Computed values

tetragonal Cd3ZnBa [I4mm]; DFT-PBEsol; volume: 26 Å³/atom
cubic PbIrHfLi [F-43m]; vdW-DF-cx; volume: 17 Å³/atom
MoCoPt2 [Cmcm]; HISS (remark: doubtful); volume: 14 Å³/atom
trigonal Ta2CN [P3m1]; DFT-HSE06; volume: 13 Å³/atom
WGe2 [I4/mmm]; DFT-HSE06; volume: 15 Å³/atom
tetragonal ZnPbCd2Se4 [I-42m]; WC; volume: 29 Å³/atom
trigonal Zn2Cd3MgSe6 [P3m1], +2.4% (11-20) biaxial strain; DFT-PBEsol; volume: 26 Å³/atom
rhombohedral WSTe [R3m], +2% (0001) biaxial strain; r2SCAN+rVV10; volume: 22 Å³/atom
monoclinic MgSbO2F [P21/m], ε_[001] = +1%, uniaxial; r2SCAN+rVV10; volume: 13 Å³/atom
tetragonal TaTi4C4 [I4/m]; r2SCAN+SOC; volume: 11 Å³/atom
post-perovskite magnesium metagermanate [Cmcm]; rigid-ion Morse (force field); volume: 9 Å³/atom; vs measured: MgGeO3 (C2/c): volume = 10.88 Å³/atom (293 K, diffraction)
tetragonal PdLaSi [I41md], ε_[110] = +2.25%, uniaxial; PET-OMat-S (machine-learned potential); volume: 23 Å³/atom
orthorhombic AlY2Si2 [Immm], -1% (001) biaxial strain; DFT-HSE06; volume: 20 Å³/atom; vs measured: unstrained AlY2Si2 (Immm): volume = 20.17 Å³/atom (diffraction)
GaAlO3 [Pmn21]; DFT-HSE06; volume: 14 Å³/atom
trigonal Be5MgS2Te4 [P3m1], ε_[0001] = -3%, uniaxial; DFT-HSE06; volume: 21 Å³/atom
cubic ordered RbMg0.5Cd0.5F3 [Fm-3m]; DFT-PBEsol; volume: 15 Å³/atom